{"compound": "LaScO3", "space_group": "P3m1, #156", "method": "SevenNet-0 (machine-learned potential)", "mean atomic volume [Å³ per atom]": 14, "experiment": "LaScO3 (Pnma): volume 13.31 Å³/atom (diffraction)"}
{"compound": "WMoS2Se2", "space_group": "Cm, #8", "system": "under uniaxial strain of +3.6% in the [001] direction", "method": "HSE03", "computed energy gap [eV]": 1.1, "experiment": "WMoS2Se2 (alloy, P63/mmc): optical gap 1.74 eV (nanostructure, UV-Vis absorbance)"}
{"compound": "GeSi2O6", "space_group": "C222, #21", "system": "-2.4% (001) biaxial strain", "method": "HSE06@PBE", "computed minimum direct energy gap [eV]": 6.538}
{"compound": "Ga4N2PAs", "space_group": "P3m1, #156", "system": "under uniaxial strain of +1.5% in the [0001] direction", "method": "DFT (PBE)", "N(E) within ~0.2 eV of EF [states/eV per atom]": 0.087, "strain-induced change in total energy [meV/atom]": 2.160, "longitudinal stress in uniaxial tension (+) or compression (−) [GPa]": 2.652}
{"compound": "TaMoS4", "space_group": "P-6m2", "method": "PBE+D3(BJ)", "E_form [eV/atom]": -1.1}
{"compound": "TiPtSi", "space_group": "F-43m, #216", "method": "r2SCAN meta-GGA", "polycrystalline Poisson's ratio ν (Hill average)": 0.311, "aggregate compressional wave velocity VP [km s⁻¹]": 5.634, "transverse elastic wave velocity in the polycrystal [km s⁻¹]": 2.950, "Debye temperature (elastic) [K]": 383.3}
{"compound": "ordered Hf0.25Zr0.75O2", "space_group": "Amm2, #38", "system": "+1% (010) biaxial strain", "method": "r2SCAN meta-GGA", "electron band mass [m_0]": 0.90}
{"compound": "MoWAl", "space_group": "I4mm", "method": "DFT (PBEsol)", "computed energy gap [eV]": 0.0}
{"compound": "KLaSn2O6", "space_group": "P4/mmm, #123", "system": "+3% biaxial strain parallel to (001), zero out-of-plane strain", "method": "DFT-LDA", "computed minimum direct energy gap [eV]": 1.002}
{"compound": "ZrMoS4", "space_group": "P2/m, #10", "method": "DFT-LDA", "N(E) within ~0.2 eV of EF [states/eV per atom]": 0.700, "maximum local spin moment [μB]": 0.000}
{"compound": "K2Zn6O7", "space_group": "P42/mnm", "method": "r2SCAN meta-GGA", "remark": "doubtful: the cells may differ in a second way, such as a distortion that only some of them made, so their differences needn't come from the stated change", "computed minimum direct energy gap [eV]": 1.368}
{"compound": "Ta4GeC3", "space_group": "P-43m, #215", "system": "under uniaxial strain of +0.5% in the [001] direction", "method": "PET-OMAD-S (machine-learned potential)", "minimum optical phonon frequency ω_min at the Γ point (imaginary modes negative) [cm^-1]": 62.90}
{"compound": "alpha-MnTe", "system": "-2% (0001) biaxial strain", "method": "DFT-LDA", "Fermi velocity averaged over the Fermi surface [10⁵ m/s]": 3.178, "maximum local spin moment [μB]": 4.012, "experiment": "unstrained MnTe (P63/mmc): ordered moment 4.62 μB (single crystal, for Mn, 2 K, single-crystal neutron diffraction)"}
{"compound": "ordered In0.75Al0.25N", "space_group": "Cm, #8", "method": "DFT (PBEsol)", "calculated density [g cm⁻³]": 6.314, "average nearest-neighbor distance ⟨dNN⟩ [Å]": 2.019, "a-axis length [Å]": 12.56, "length of lattice vector b [Å]": 3.413, "unit-cell parameter c [Å]": 5.930, "lattice angle β of the conventional cell [deg]": 117.9}
{"compound": "ordered Ge1.5Sn1.5N4", "space_group": "C2, #5", "method": "DFT (PBEsol)", "hole effective mass mh* harmonically averaged over directions [m_0]": 1.487}
{"compound": "cubic ZrN", "method": "PW91", "N(E) within ~0.2 eV of EF [states/eV per atom]": 0.335, "Fermi velocity averaged over the Fermi surface [10⁵ m/s]": 10.24}
{"compound": "perovskite NaZnF3", "system": "+1.5% (001) biaxial strain", "method": "DFT (PBEsol)", "strain-induced change in total energy [meV/atom]": 1.947, "mean biaxial stress (tension positive) [GPa]": 1.836}
{"compound": "ordered Sn0.375Si0.125Ge0.5", "space_group": "P3m1, #156", "system": "+0.5% (0001) biaxial strain", "method": "GFN1-xTB (tight binding)", "strain-induced change in total energy [meV/atom]": 0.524, "mean biaxial stress (tension positive) [GPa]": 0.582}
{"compound": "SiC2", "space_group": "P-3m1, #164", "system": "+1% (0001) biaxial strain", "method": "PBEsol0", "computed energy gap [eV]": 1.7}
{"compound": "CdO", "space_group": "F-43m", "system": "+1.5% biaxial strain in the (001) plane", "method": "PET-OMat-S (machine-learned potential)", "minimum optical phonon frequency ω_min at the Γ point (imaginary modes negative) [cm^-1]": 299.4}
{"compound": "TiVRe", "space_group": "Imma", "method": "DFT (PBEsol)", "N(E) within ~0.2 eV of EF [states/eV per atom]": 0.498}
{"compound": "LaRu2Cd2B", "space_group": "P4/mmm, #123", "system": "+4.5% (001) biaxial strain", "method": "PET-MAD-S 1.6 (machine-learned potential)", "mean atomic volume [Å³ per atom]": 19}
{"compound": "Si", "space_group": "C2/m, #12", "method": "SCC-DFTB (tight binding)", "bulk elastic modulus [GPa]": 90, "experiment": "Si (diamond, Fd-3m): bulk modulus 98.8 GPa"}
{"compound": "Pb2SnTiO6", "space_group": "P4mm, #99", "system": "under uniaxial strain of -3% in the [100] direction", "method": "PET-OMAD-S (machine-learned potential)", "strain-induced change in total energy [meV/atom]": 7.333, "longitudinal stress in uniaxial tension (+) or compression (−) [GPa]": -5.888}